DFT results

r²SCAN predicts that Co2GaNb [I4/mmm, no. 139] has a lattice parameter a of 4.189 Å, a lattice parameter c of 5.922 Å, a D_calc of 8.963 g/cm3, an average nearest-neighbor distance of 2.565 Å and a mean Nb–neighbor distance (8 nearest neighbors) of 2.565 Å. PET-OMat-S (machine-learned potential) gives Cu3Ti [Fm-3m, no. 225] an E_f of -0.07 eV per atom. r²SCAN gives As2CrHf [P-3m1, no. 164] a lattice parameter a of 3.708 Å, a lattice parameter c of 6.210 Å, a D_calc of 8.541 g/cm3 and an average nearest-neighbor distance of 2.609 Å. GGA-PBEsol gives BiGd2O2 [I4/mmm, no. 139] a volume per atom of 20.2 Å^3/atom. r²SCAN gives Ga4HgSb4Te [R3m, no. 160] a volume per atom of 30.0 Å^3/atom. SevenNet-0 (machine-learned potential) gives Ga3AlN2Sb2 [P3m1] an E_f of -0.28 eV per atom. GGA-PBEsol gives CdO3Sn [R3c, no. 161] a lowest optical-branch frequency at the BZ center (negative for an imaginary mode) of 93.37 cm-1. HSE06 gives BaNi2P2 [I4/mmm, no. 139] (at 1.5 GPa) (remark: doubtful: it relaxed to a cell whose proportions differ from the given one's by over 8%) an average DOS within approximately ±0.2 eV of the Fermi level of 0.455 states/eV per atom. GGA-PBEsol gives AuBrNa2 [Fm-3m, no. 225] a volume per atom of 23.7 Å^3/atom. PET-OMAD-S (machine-learned potential) gives ordered HgS0.75Te0.25 [R3m, no. 160] a bulk modulus B_0 of 52 GPa. M05 predicts that ordered Si0.5Ge0.5 [P-3m1, no. 164] has a theoretical direct band gap of 1.681 eV. r²SCAN predicts that CTaZr [P31m, no. 157] has a volume per atom of 15.3 Å^3/atom. r²SCAN gives Ag3CuIn2 [Pm, no. 6] (+1.5% shear strain between [001] and [010]) a lowest optical-branch frequency at the BZ center (negative for an imaginary mode) of 56.05 cm-1. GGA-PBEsol gives InO2Rb [R3m, no. 160] a n_avg (long-wavelength limit, mean over directions) of 2.027 and a Δn (n_e − n_o) of -0.108. GGA-PBEsol predicts that ScAl4N5 [I-4m2] (-0.75% uniaxial strain along [100]) has a volume per atom of 11.1 Å^3/atom. r²SCAN predicts that HgMn3STe3 [Amm2, no. 38] (remark: not the ground state) has a D_calc of 5.325 g/cm3, an average nearest-neighbor distance of 2.601 Å, a lattice parameter a of 4.439 Å, a cell parameter along the b axis of 8.859 Å, a lattice parameter c of 12.37 Å and an average Mn-site bond length (4 nearest neighbors) of 2.688 Å. HSE06 predicts that AlZrZn2 [P4/mmm] has a lowest optical-branch frequency at the BZ center (negative for an imaginary mode) of 124.3 cm-1. SevenNet-l3i5 (machine-learned potential) predicts that Mg2RhSr [R3m, no. 160] has a bulk modulus B_0 of 37 GPa. HSE06 gives PdPt6Ti [P4/mmm, no. 123] (at 10 GPa) a volume per atom of 14.4 Å^3/atom. r²SCAN+rVV10+SOC predicts that AgAl6Ba2Cu [R-3m, no. 166] has a volume per atom of 23.3 Å^3/atom. WC predicts that N2OSnTi4 [P-6m2, no. 187] has an average DOS within approximately ±0.2 eV of the Fermi level of 0.536 states/eV per atom. DD-PBE0 predicts that Cs2Hg3Zr2S8 [P-1] has a theoretical electronic band gap of 3.48 eV. HSE06 gives AsB3PSb [P3m1, no. 156] a theoretical electronic band gap of 1.10 eV. M08-HX gives ordered Cd0.5Zn0.5Se0.75Te0.25 [Pm, no. 6] a theoretical electronic band gap of 4.17 eV. r²SCAN+rVV10 gives CrNb10Re [I4/mmm, no. 139] a volume per atom of 17.0 Å^3/atom. GGA-PBEsol gives BaGaMg2Zn [I4mm, no. 107] a lowest optical-branch frequency at the BZ center (negative for an imaginary mode) of 89.94 cm-1, a phonon-limited basal-plane resistivity at 300 K of 39.38 μΩ-cm, a phonon contribution to the c-axis resistivity at 300 K of 21.68 μΩ-cm, an electron-phonon coupling strength λ of 0.483 and an electronic mean free path ℓ at 300 K of 6.281 nm. HSE06 gives PdSrTe [F-43m, no. 216] a theoretical electronic band gap of 0.96 eV. Experiment gives ClNa (Fm-3m) a volume of 22.43 Å³/atom (diffraction). r²SCAN predicts that ClNa has a volume per atom of 21.8 Å^3/atom. GW (G0W0@PBEsol) gives IrMoTa2 [Fm-3m, no. 225] a theoretical electronic band gap of 0.00 eV. r²SCAN+D3(BJ) predicts that AuIn2 [Fm-3m, no. 225] has an average DOS within approximately ±0.4 eV of the Fermi level of 0.319 states/eV per atom. PET-MAD-S 1.6 (machine-learned potential) predicts that PPt3Y [P4mm, no. 99] (-3% biaxial strain in the (001) plane) (remark: without LO-TO splitting) has a highest optical phonon frequency at Γ of 433 cm-1. r²SCAN gives ordered CuGa0.5Al0.5Se2 [I-42m, no. 121] a lattice parameter a of 5.542 Å, a lattice parameter c of 11.29 Å, a D_calc of 5.167 g/cm3 and an average nearest-neighbor distance of 2.408 Å.